Ca2Ru5B4 (Fmmm) by r²SCAN → bulk resistivity times mean free path along the axis where the product is largest 42.7 ×10⁻¹⁶ Ω m²
LiCdPuO5 (C2/c) by r²SCAN+U → mean Bader charge on lithium atoms 0.91 e, mean Bader charge on cadmium atoms 1.35 e, mean Bader charge on plutonium atoms 2.80 e, mean Bader charge on oxygen atoms -1.01 e
CaMoF6 (C2/m) by r²SCAN+U → Mo 4d orbital occupancy per atom 3.4, Mo 4d-band center vs. VBM (occupied states) -3.77 eV, F 2p orbital occupancy per atom 5.6, F 2p-band center vs. VBM (occupied states) -4.11 eV
Hf3Ti2As3 (P63/mcm) by r²SCAN → N(E_F) 0.83 per eV per atom
Zr2NiAl3 (P63/mmc) by r²SCAN → magnetic moment at the Zr site 0.48 μ_B, magnetic moment at the Ni site 0.18 μ_B
Ca3Mg7Au4 (C2/m) by r²SCAN → Au 5d orbital occupancy per atom 9.8, Au 5d-band center vs. E_F (occupied states) -5.04 eV
Y6C2Te3Se (C2/m) by r²SCAN → average interband ε₂ between 800 and 2500 nm 6.2
Ti4CuAlC2 (P-6m2) by r²SCAN → J_s 0.068 T, degree of spin polarisation at the Fermi energy -11 %
K3Sc3ZrS8 (R-3m) by r²SCAN → volume 24.3 Å³/atom
CaCrP2O7 (P-1) by r²SCAN+U → elastic modulus c11 142 GPa, elastic modulus c12 50.0 GPa, elastic modulus c13 63.9 GPa, elastic modulus c22 187 GPa, elastic modulus c23 15.1 GPa, elastic modulus c33 81.1 GPa
Ti6BP2 (P-62m) by r²SCAN → reflectance (λ = 450 nm) 41 %, reflectance (λ = 550 nm) 55 %, reflectance (λ = 633 nm) 60 %, reflectance (λ = 650 nm) 60 %
Ca3Pd12Bi (P4/mmm) by r²SCAN → minimum palladium–bismuth bond distance d_min 2.86 Å, smallest palladium–palladium separation d_min 2.86 Å, minimum calcium–palladium bond distance d_min 2.87 Å
C12H18AgN5O3S (Pmn21) by HSE → theoretical energy gap 4.50 eV
C8H16CuN8Pt (P-1) by r²SCAN+rVV10 → B/G 2.08, speed of sound (longitudinal) 3.04 km s⁻¹, shear sound velocity 1.65 km s⁻¹, average speed of sound 1.84 km s⁻¹, characteristic Debye temperature Θ 257 K, minimum lattice contribution to the thermal conductivity 0.78 W m⁻¹ K⁻¹
LaCrSnO6 (P-31c) by r²SCAN+U → mean atomic spin moment of chromium including its induced spin density 1 μ_B
YBO2Se (Cmc21) by GW (G₀W₀@r²SCAN) → theoretical direct gap E_g^dir 4.89 eV, Z_VBM 0.79, quasiparticle renormalization factor Z at the CBM 0.81, theoretical band gap including spin-orbit coupling 4.25 eV, theoretical minimum direct band gap with spin-orbit coupling 4.84 eV [observed: band gap = 3.45 eV (optical)]